Computed values

Calculations on A15 Cr3Ir ([110] axis strained uniaxially by +0.8%) with DFT-r2SCAN yield an average volume per atom of 12 A^3/atom. When unstrained Cr3Ir (Pm-3n) is measured, the volume is 12.71 Å³/atom (diffraction).